Calculated properties

## monoclinic AlBGaP3 (Pm)
DFT (r2SCAN) results
calculated E_g: 1.15 eV

## orthorhombic Ni3Pd (Pmmm), (110)-oriented surface, film 8.3 angstroms in thickness
DFT (PBEsol) results
calculated E_g: 0.00 eV

## tetragonal CrMo2 (I4/mmm), (110)-oriented surface, film 10.9 angstroms in thickness
WC results
remark: doubtful
calculated E_g: 0.00 eV

## Pb3SO6 (P21/m), sheet, 2 layers
rev-vdW-DF2 results
calculated E_g: 2.85 eV

## cubic Te (Pm-3m)
DFT (LDA) results
calculated E_g: 0.00 eV
experiment: Te (P3221): band gap 0.33 eV

## bismuthinite (Bi2S3) (Pnma), sheet, 2 layers
r2SCAN+D3(BJ) results
calculated E_g: 1.64 eV
experiment: bulk Bi2S3 (Pnma): band gap 1.3 eV (direct)

## trigonal Ge2Se2SnTe (P3m1)
GLLB-SC results
calculated E_g: 0.74 eV

## monoclinic Mg6S2Se3Te (Pm)
HSE06@PBE results
calculated E_g: 2.62 eV